Simulation summary

With PBEsol, we obtain for Ga5B3As8 (R3m) (remark: doubtful: the gap is so narrow that the bands may be crossed or inverted) a theoretical minimum direct energy gap of 0.127 eV. Calculations on high-temperature hexagonal BaAl2O4 with PBEsol+D3(BJ) yield a theoretical minimum direct energy gap of 4.118 eV. Experimentally, BaAl2O4 (P63) has a band gap of 5.8 eV (approximate). Calculations on tetragonal ordered Rb0.5Li0.5GaS2 (I-4, tetragonal) with HSE06 yield a theoretical minimum direct energy gap of 3.591 eV. Calculations on monoclinic C3 Ge1 Si2 (Cm, monoclinic) ((001)-plane biaxial strain: +1%) with PBEsol yield a theoretical minimum direct energy gap of 1.665 eV. Calculations on orthorhombic Ca3 Mg1 O4 (Cmmm, orthorhombic) (under uniaxial strain of +1.6% in the [001] direction, other dimensions fixed) with HSE06 yield a theoretical minimum direct energy gap of 5.594 eV. With HISS, we obtain for perovskite KZnF3 (Pm-3m, cubic) (at p = 15 GPa) a theoretical minimum direct energy gap of 10.52 eV. Calculations on trigonal ordered Zn0.5Cd0.5Te (P3m1, trigonal) with HSEsol yield a theoretical minimum direct energy gap of 0.243 eV. Calculations on cubic ordered BaTe0.75Se0.25 (Pm-3m, cubic) with HSE06 yield a theoretical minimum direct energy gap of 2.415 eV. Calculations on tetragonal O1 S1 Sb1 (I4/mmm, tetragonal) with HSE06 (remark: doubtful) yield a theoretical minimum direct energy gap of 1.284 eV. With HLE17, we obtain for rhombohedral Au3 K1 Na2 P2 (R-3m, rhombohedral) (+4.5% [1-100]/[0001] shear strain) a theoretical minimum direct energy gap of 1.430 eV. With B3PW91, we obtain for B2NP (I-42d) a theoretical minimum direct energy gap of 3.804 eV. With r2SCAN+D3(BJ)-ATM, we obtain for monoclinic As1 F1 Mg1 O4 Sr1 (C2/c, monoclinic) a theoretical minimum direct energy gap of 4.997 eV. With SG4, we obtain for β-TaNO ((010)-plane biaxial strain: -0.8%) a theoretical minimum direct energy gap of 2.023 eV. Experiment gives unstrained TaNO (P21/c) a smallest direct gap of 2.67 eV (powder, optical). With HISS, we obtain for trigonal Hf1 S5 Se1 Zr2 (P3m1, trigonal) a theoretical minimum direct energy gap of 2.253 eV. With LDA, we obtain for Zn4SSe2Te (Pmm2) a theoretical minimum direct energy gap of 1.078 eV. With r²SCAN, we obtain for monoclinic Ca1 Ge1 O5 Zr1 (C2/c, monoclinic) ((001)-plane biaxial strain: +0.8%) a theoretical minimum direct energy gap of 4.475 eV. With HSE06, we obtain for tetragonal Cl5 Cs2 Ge1 I1 (I4mm, tetragonal) ((110)-plane biaxial strain: +1.5%) a theoretical minimum direct energy gap of 2.212 eV. Calculations on tetragonal Au1 Cu1 Ga2 S4 (I-4, tetragonal) with HSE06 yield a theoretical minimum direct energy gap of 1.628 eV. With r2SCAN+D4, we obtain for rhombohedral Cl2 F2 La2 Se1 (R-3m, rhombohedral) (uniaxial [1-100] strain of -1.2%) a theoretical minimum direct energy gap of 3.026 eV. With AK13, we obtain for Hf3TiO8 (C2/m) (-0.8% biaxial strain in the (001) plane) a theoretical minimum direct energy gap of 3.007 eV. With HSE06, we obtain for monoclinic Ca1 I6 K2 Mg1 (Pm, monoclinic) (constrained to the CaMgTl2I6 lattice) a theoretical minimum direct energy gap of 3.919 eV. Calculations on chalcopyrite BeSiN2 (I-42d) with HISS yield a theoretical minimum direct energy gap of 5.660 eV. With revM11, we obtain for cubic Cs1 Rb1 Te1 Zn1 (F-43m, cubic) a theoretical minimum direct energy gap of 6.771 eV. Calculations on tetragonal Nb1 O8 Sc1 Si2 (I-4m2, tetragonal) with DD-r2SCANH yield a theoretical minimum direct energy gap of 5.415 eV.